Simulation summary

formula; space group; method; result; experiment
AgBiHfTiO6; R3; hybrid DFT (HSE06); "computed smallest direct gap 4.20 eV; computed Eg (with SOC) 3.94 eV"; -
Mg2ZnS3; I-4m2; hybrid DFT (HSE06); "computed smallest direct gap 3.99 eV; crystal density 2.67 g/cm3; energy relative to competing phases 23 meV/atom"; -
SrLaGa3O7; Cmm2; hybrid DFT (HSE06); computed smallest direct gap 5.04 eV; -
Si2As11; P2/m; hybrid DFT (HSE06); "computed smallest direct gap 0.74 eV; computed Eg (with SOC) 0.72 eV"; -
Ba3Sr2In2Se6; R-3m; HSEsol; "computed smallest direct gap 1.69 eV; crystal density 5.18 g/cm3; energy relative to competing phases 48 meV/atom"; -
Ag3Pb2Ge3As6; I-43m; hybrid DFT (HSE06); computed smallest direct gap 0.83 eV; -
Ag2Hg2AsI3; P-4m2; hybrid DFT (HSE06); "computed smallest direct gap 1.08 eV; computed Eg (with SOC) 0.87 eV"; -
Zn3BeS4; P-4m2; hybrid DFT (HSE06); computed smallest direct gap 3.88 eV; -
SbAsSe3; P21/c; hybrid DFT (HSE06); computed smallest direct gap 1.91 eV; -
Co4Ge3Sb6Se3; R-3; hybrid DFT (HSE06); computed smallest direct gap 0.76 eV; -
Ra2ZrSi2O8; P4bm; hybrid DFT (HSE06); "computed smallest direct gap 6.04 eV; computed Eg (with SOC) 5.84 eV"; -
orthorhombic InS; -; HSEsol; "computed smallest direct gap 2.48 eV; crystal density 5.18 g/cm3; energy relative to competing phases -42 meV/atom"; smallest direct gap = 2.58 eV (orthorhombic, single crystal, 10 K, optical absorption), density = 5.18 g/cm³
zinc-blende GeSi; F-43m; hybrid DFT (HSE06); computed smallest direct gap 2.55 eV; -
γ-In2Se3; -; hybrid DFT (HSE06); computed smallest direct gap 1.95 eV; band gap = 1.81 eV (γ)
La3Au3Bi3As; R3c; hybrid DFT (HSE06); "computed smallest direct gap 0.89 eV; crystal density 10.62 g/cm3; energy relative to competing phases 37 meV/atom"; -
Mg2CrTa2O8; P-1; r²SCAN+U; "computed smallest direct gap 1.53 eV; computed Eg (with SOC) 1.50 eV"; -